Computed values

With GW (G₀W₀@PBE), we obtain for InGaP2 (P3m1) (+3.6% uniaxial strain along [0001]) a calculated E_gap of 1.14 eV. As measured, unstrained Ga0.5In0.5P (alloy, F-43m) has a band gap of 1.9 eV (298 K, direct, random alloy (disordered Ga/In)).

Calculations on Fe₃Nb₄RuSb₄ (P-43m) with HSE06 yield a calculated E_gap of 1.13 eV.

With LDA, we obtain for Ti2MoCN2 (I4/mmm) a calculated E_gap of 0.00 eV.

Calculations on BInN₂ (P-4m2) (-1% (001) biaxial strain) with GW (G₀W₀@PBE) yield a calculated E_gap of 1.49 eV.

Calculations on zinc-blende CdSe (F-43m) (under 2 GPa) with HSE06 yield a calculated E_gap of 1.32 eV. When CdSe (sphalerite, F-43m) at ambient pressure is measured, the band gap is 1.7 eV (300 K, direct).

Calculations on C₂Ca-I (+3% [110] uniaxial strain, lateral dimensions fixed) with PBEsol+D3 yield a calculated E_gap of 1.03 eV.

With PBEsol, we obtain for zinc-blende AsGa (uniaxial strain ∥ [110]: -1%) a calculated E_gap of 0.39 eV. Experiment gives unstrained AsGa (zincblende, F-43m) a band gap of 1.42 eV (300 K, spectroscopic ellipsometry).

With GW (G₀W₀@PBE), we obtain for rock-salt OZn (Fm-3m) a calculated E_gap of 2.15 eV. When OZn (hexagonal, P63mc) is measured, the band gap is 3.35 eV.

With PBE, we obtain for otavite (CdCO3) (R-3c) a calculated E_gap of 2.69 eV.

With PBE, we obtain for NTa (P-62m) (under 6 GPa) a calculated E_gap of 0.00 eV. In the lab, NTa (ε, hexagonal, P-62m) at ambient pressure shows a band gap of 0 eV (a metal, no gap).

With PBEsol, we obtain for AuGeLa (P6₃mc) (uniaxial strain ∥ [0001]: -0.8%) a calculated E_gap of 0.00 eV.

Calculations on AgAlNiTi (P4mm) (in the unit cell of TiRuNiAl) with PBEsol yield a calculated E_gap of 0.00 eV.